Calculated properties

r2SCAN predicts that AcGaN2 (P4/nmm) has a net spin moment of 0.00 μB/atom. r2SCAN gives Ba4Cu5Ag (P21/m) a density of 5.58 g/cm3, an E_compound − E_competing phases of 48 meV per atom, an E_coh of 3.08 eV per atom and a DOS at the Fermi level of 0.63 per eV per atom. r2SCAN predicts that Mn3C2 (R-3c) has an E_f of -0.01 eV per atom. r2SCAN+rVV10 gives CoSn-type PtTl a V/N of 21.5 A^3/atom. HSE06 predicts that Zr3Pt3Sb4 (I-43d) has a calculated minimum direct energy gap of 1.37 eV and a calculated band gap with SOC of 1.04 eV. a search for surface states (r2SCAN+rVV10) gives CdBeTe2 (P3m1) (remark: a learned potential puts a cut that couldn't be used 0.32 J/m² lower; the crystal distorts in a learned potential) a calculated E_g(surface, semilocal) of 0.00 eV. r2SCAN predicts that NaLi3GeO4 (I41/a) has a net spin moment of 0.00 μB/atom. r2SCAN gives ZrIrAu (Cmcm) a net spin moment of 0.00 μB/atom. r2SCAN predicts that Ra2Hf6N9 (P-1) has an E_f of -1.70 eV per atom. r2SCAN gives a (001)-oriented surface of NaIr2Si2 (P4/nmm) a ΔE_CO* (r2SCAN) of -1.91 eV. a hybrid's calculation of manganese's light (HSE06 ΔSCF on r2SCAN+U's structure, scaled to measurement) predicts that Ca12Hf5GeO24 (P2/m) has a luminescence energy of divalent manganese of 1.57 eV. r2SCAN predicts that a (001)-oriented surface of CaTbGe3 (Pmmn) has a surface energy σ of 0.47 J/m2. r2SCAN predicts that La3YSi4O13 (P-1) has an elastic shear modulus of 52 GPa and an E of 138 GPa. DD-r2SCANH with spin-orbit coupling predicts that PbPa2O6 (P-31m) has an E_g^dir − E_g (DD-r2SCANH) of 0.15 eV. r2SCAN gives BiW2Se3SBr2Cl (P1) a V/N of 26.5 A^3/atom. r2SCAN predicts that Cs2Ti2O5 (C2/m) has a compression modulus of 59 GPa. r2SCAN predicts that a (21-34)-oriented surface of Hf6Rh7As3Te4 (R3) (remark: may be polar) has a surface energy σ of 1.40 J/m2. In experiments on InSbSe3 (α, orthorhombic), the density is 6.07 g/cm³. r2SCAN+rVV10 gives InSbSe3 (R-3) a density of 5.77 g/cm3, an E_compound − E_competing phases of 99 meV per atom and an E_coh of 3.10 eV per atom. r2SCAN predicts that the (110) surface of VAl14 (P42/mnm) has a surface energy σ of 1.01 J/m2. r2SCAN gives Ga31ZrO48 (Cm) an elastic shear modulus of 77 GPa and an E of 202 GPa. HSEsol predicts that olivine-type CaYGaO4 has an E_f of -3.03 eV per atom. r2SCAN+U+rVV10 predicts that the (10-14) surface of KCoO2 (R-3m) (no spin) has a surface energy σ of 0.88 J/m2. r2SCAN predicts that a (11-20)-oriented surface of Ag6Ga7O14 (R-3) has a surface energy σ of 1.07 J/m2. r2SCAN gives Zr2Be2C3 (R-3m) a V/N of 10.5 A^3/atom.